Computed values

Compound; Symmetry; System; Method; Remark; Result; experiment
SrB2O4; C2/c; temperature: 300; r2SCAN; -; "share of the heat-carrying phonons' scattering that is by four-phonon collisions at 300 K by the Boltzmann equation in r2SCAN 28 %; free path beyond which half of the heat is carried at 300 K by the Boltzmann equation in r2SCAN 6.7 nm"; -
LaZn2Al2; I4/mmm; -; PBEsol; -; "phonon-limited resistivity at 300 K along the best direction 11.55 μΩ cm; ratio of the highest to the lowest resistivity by direction 2.18; phonon-limited resistivity at 77 K by Ziman's formula 2.20 μΩ cm; rise of the phonon-limited resistivity with temperature at 300 K 0.37 % per K; Drude lifetime of the electrons at 300 K 16.4 fs; plasma energy in PBEsol 4.61 eV"; -
Bi2LiK; #123; -; PBEsol; -; resistivity at 300 K 28.4 μΩ cm; -
Al3BaSi; #107; -; r2SCAN; -; resistivity at 300 K of a square wire 8 nm wide in r2SCAN 36.8 μΩ cm; -
MgRb2SiO4; #82; -; HSE06; -; theoretical least direct gap 5.63 eV; -
ReLi5O6; #12; -; r2SCAN; -; electron effective mass 1.95 m_e; -
Ag2NaSbCl6; #148; temperature: 300; PET-OMAD, anharmonic (SCPH), static frequency at 300 K (on a structure that the potential relaxed and DFT didn't); -; static frequency of the lowest optical mode at Γ at 300 K by SCPH in a learned potential 24 cm⁻¹; -
Li2SiS3; #36; -; HSE06; -; formation energy -1.17 eV/atom; -
Ga3AsSe2; #156; -; r2SCAN+D4; -; volume 24.0 Å³/atom; -
Cd2Pd2Sr; #139; -; r2SCAN, from the optical spectrum; -; plasma energy of the free electrons 4.93 eV; -
PdFeKO4; #10; -; r2SCAN; -; "density-of-states mass of the electrons 4.191 mₑ; electron mass in the lightest direction 1.709 mₑ; electrons' distance to the next band at their edge 0.62 eV; density-of-states mass of the holes 1.67 mₑ; hole mass in the lightest direction 0.757 mₑ; hole mass in the heaviest direction 26.897 mₑ"; -
antiperovskite RhFe3N; -; -; r2SCAN; -; "largest atomic moment 2.74 μB; magnetisation 1.98 T; size of the spin polarisation at Fermi level 78 %; lead of parallel spins over the best other order 87 meV per magnetic atom"; net moment 1.66 μB/atom (from the saturation magnetisation)
Cr3Sc2O12; #60; -; r2SCAN; -; volume 16.2 Å³/atom; -
As4Te3S3; #4; -; r2SCAN+rVV10; -; formation energy -0.09 eV/atom; -
Hf2LiN3; #63; -; r2SCAN; or more; hole mass in the heaviest direction 50 mₑ; -
Zn2PtBa; #63; -; r2SCAN; -; resistivity at 300 K 31.8 μΩ cm; -
cubic Laves phase Al2La; -; -; r2SCAN; -; resistivity at 300 K 49.8 μΩ cm; -
Sr2SiSeS3; #4; -; r2SCAN; -; "largest coupling of a longitudinal thickness vibration 10.7 %; largest longitudinal piezoelectric strain coefficient 18.4 pC/N; largest longitudinal piezoelectric stress coefficient 0.83 C/m²; largest transverse coefficient e31,f of a clamped film 0.28 C/m²; largest longitudinal piezoelectric voltage coefficient 143.1 mV m/N; largest harvesting figure e31,f²/ε 0.8 GPa"; -
SrCs2P6; #175; -; r2SCAN+rVV10 with independent particles and HSE06's gap, where absorption reaches 1 per μm; 0.91 eV above the gap; photon energy at which absorption reaches 1 per μm 2.10 eV; -
Ca3B2N4; #148; -; r2SCAN, of the electrons alone, at long wavelengths; -; "refractive index 2.009; birefringence 0.018"; -
NiAs-type BiNi; -; -; PBE; -; magnetic moment 0.00 μB/atom; -
WPbO4; #13; -; HSE06; -; "theoretical least direct gap 3.80 eV; density 8.11 g/cm³; energy above competing phases 28 meV/atom"; "WPbO4 (I41/a): density 8.2 g/cm³ (single crystal); WPbO4 (scheelite, I41/a): band gap 3.9 eV"
Mg4GeTe5; #82; -; r2SCAN+rVV10; -; formation energy -0.74 eV/atom; -
NaGeBO4; #161; -; HSE06; -; theoretical band gap 5.19 eV; -
SrZnC2N4; #63; -; HSE06; -; theoretical least direct gap 4.42 eV; -
Rb2AgPdCl5; Cmmm; -; a calculation of effective masses (r2SCAN on HSE06's structure, without spin-orbit coupling); or more; "electron mass in the heaviest direction 50 mₑ; hole mass in the heaviest direction 50 mₑ; greatest mass of either carrier in any direction in r2SCAN 50 mₑ"; -
W2AlTlO8; #164; -; r2SCAN; -; volume 16.6 Å³/atom; -
SnBi2Se4; #166; -; r2SCAN+rVV10; -; theoretical band gap 0.57 eV; -
BeZnI4; #82; -; r2SCAN+rVV10; -; formation energy -0.66 eV/atom; -
CrB-type CaSi; -; -; PBEsol; -; resistivity at 300 K 32.1 μΩ cm; resistivity 282 μΩ cm (polycrystal, 273 K)
Tl2OHCl; #11; -; vdW-DF-cx; -; magnetic moment 0.00 μB/atom; -
BaC4O4; #140; -; HSE06; -; formation energy -1.22 eV/atom; -